## Na2SiO3 (space group #8), neutral Si-site vacancy (V_Si), calculated in a cell of 36 atoms
r2SCAN meta-GGA results
net spin moment of the cell: 2 μB
largest spin moment on one atom: 0.867 μB

## InGaP2 (space group P3m1), (11-20) surface, 6.0 Å film
HSE06 hybrid DFT results
theoretical smallest direct gap: 2.111 eV
experiment: bulk InGaP2 (alloy, F-43m): band gap 1.9 eV (295 K)

## InGa3N4 (space group #38), neutral In-site vacancy (V_In), biaxial ε_∥ = -0.5% in (010) ({110} in cubic indices), 32 atoms/cell
PBE+D3 results
net spin moment of the cell: 3 μB
largest spin moment on one atom: 0.621 μB

## YB6 (space group #221), neutral B-site vacancy (V_B), Y-rich environment, 28 atoms per supercell
DFT (PBE) results
formation energy: 2.3 eV

## PtCdPb (space group #129)
DFT-LDA results
remark: doubtful: the k-mesh, or the interpolation on it, may be too coarse
density of states at the Fermi level: 0.429 states/eV per atom

## AlGa3As2N2 (space group #42)
DFT (PBEsol) results
density: 5.299 g/cm³
mean distance to the nearest neighbour: 2.100 Å
lattice constant a: 7.126 Å
lattice constant b: 7.186 Å
lattice constant c: 10.13 Å
mean distance from Ga to its 2 nearest neighbours: 2.069 Å

## PdNiSi2(001) (space group #11), thickness t = 11.7 Å
r2SCAN meta-GGA results
density of states within about 0.2 eV of the Fermi level: 0.378 states/eV per atom

## GeS2 (space group #137)
PBEsol+D3 results
mean electron effective mass: 0.20 electron masses

## K2TaNbO6 (space group #99)
DFT (PBE) results
lattice constant a: 4.011 Å
lattice constant c: 8.220 Å

## BiAgSeTe (space group R3m), neutral Bi-on-Ag antisite, 28-atom cell, from the pure elements
DFT (PBE) results
formation energy: 0.7 eV

## ThCd2 (space group P6/mmm), (11-20) surface, 15.1 Å film
r²SCAN+SOC results
work function: 3.9 eV

## vacancy-ordered double perovskite Cs2WCl6(111), thickness t = 18.3 Å
DFT (PBE) results
remark: doubtful: the average over energy may be far from the value at the Fermi level itself, and can even change the other way
density of states within about 0.2 eV of the Fermi level: 1.506 states/eV per atom

## B1 MgS, As replacing S (As_S), 12.5% As substitution
DFT-LDA results
theoretical widest gap near the Fermi level: 1.480 eV
theoretical gap between filled and empty levels: 0.000 eV

## ScSn2SbTe5 (space group #156)
rVV10 results
density: 5.830 g/cm³
mean distance to the nearest neighbour: 3.051 Å
lattice constant a: 4.393 Å
lattice constant c: 17.76 Å
mean distance from Sn to its 6 nearest neighbours: 3.213 Å

## InSbSeTe2 (space group #160)
PET-OMAD-S+D3(BJ) (machine-learned potential) results
remark: without LO-TO splitting
highest zone-center phonon frequency: 177 cm⁻¹

## Li3Ag5 (space group #156), Zn replacing Ag (Zn_Ag) (site 4 of 5), 20% Zn substitution
WC results
density of states within about 0.4 eV of the Fermi level: 0.329 states/eV per atom

## NbMo3S8 (space group P-6m2), neutral H interstitial, 36-atom cell, from the pure elements
PET-OMAD-S (machine-learned potential) results
remark: doubtful: it includes the strain energy of another functional's geometry
formation energy: 0.8 eV

## face-centered cubic Co(110), thickness t = 8.7 Å
r2SCAN meta-GGA results
net magnetic moment: 1.9 μB per atom

## ZrWC (space group #156), Mn replacing Zr (Mn_Zr), on 1 of 9 sublattice sites
DFT (PBEsol) results
density of states within about 0.4 eV of the Fermi level: 0.528 states/eV per atom
spin polarisation near the Fermi level: 0.57 %
net spin moment of the cell: 2.025 μB
largest spin moment on one atom: 2.533 μB

## Ga3Al3P5As (space group #156), neutral Ga-site vacancy (V_Ga) (site 3 of 3), calculated in a cell of 36 atoms
r2SCAN meta-GGA results
remark: doubtful: the moment doesn't fit the electron count, so bands are partly filled on this k-mesh
net spin moment of the cell: 0.893 μB
largest spin moment on one atom: 0.107 μB

## BeZn2S3(11-20) (space group #156), thickness t = 7.3 Å
HSE06@PBE results
theoretical band gap: 4.2 eV

## NbP2(100) (space group #12), thickness t = 11.6 Å
DFT-LDA results
work function: 4.0 eV

## CsGeBr2Cl(010) (space group #8), thickness t = 16.0 Å
PBE+D3(BJ) results
ionization potential: 5.6 eV

## fergusonite YNbO4 (space group C2/c), neutral Y vacancy, 24-atom cell, from the pure elements
optB86b-vdW results
remark: doubtful: it includes the strain energy of another functional's geometry
formation energy: 15.2 eV